First-principles data

Calculations on GeC11 (space group No. 187) with rev-vdW-DF2 yield a cell volume per atom of 10.4 A^3/atom.

Calculations on titanium dioxide(B) (space group No. 12) (-1.5% (001) biaxial strain) with GFN1-xTB (tight binding) yield a cell volume per atom of 10.4 A^3/atom. When unstrained TiO2 (P42/mnm) is measured, the volume is 10.41 Å³/atom (diffraction).